bismuth iron aluminum oxide (Bi2FeAlO6) in R3, +2.4% strain applied along the [1-100] axis
functional: DFT-PBE
remark: not the ground state; doubtful
lattice constant c: 13.99 Å
longest distance from Bi to its first shell of neighbours: 2.786 Å

barium titanium tin oxide (Ba2TiSnO6) in Pmm2
functional: DFT-PBE
volume: 14.0 Å³/atom

platinum palladium germanide (PtPd3Ge4) in Pm
functional: MS2
density of states within about 0.2 eV of the Fermi level: 0.281 states/eV per atom

paraelectric SbSI in Pnma, -1.2% uniaxial strain along [010]
functional: rev-vdW-DF2
volume: 30.0 Å³/atom
lab value: unstrained SbSI (Pnma): volume = 29.49 Å³/atom (diffraction)

ordered In0.875Al0.125P0.375Sb0.625 in P3m1
functional: HSEsol
theoretical band gap: 0.00 eV

ordered Ba0.5Sr0.5TiO3 in Cm, sheared by +3% between the [100] and [010] axes
functional: rigid-ion Morse (force field)
remark: doubtful
energy relative to the unstrained cell: 1.883 meV/atom
shear stress: 1.619 GPa

Sb2SeTe2, 2D sheet, ε_biax = +1.5% in plane
functional: PBE+D3
remark: doubtful
ionization energy: 5.60 eV

gold aluminum selenide (AuAlSe2) in Pmn2_1
functional: DFT (LDA)
hole mass (harmonic mean over directions): 0.218 m_e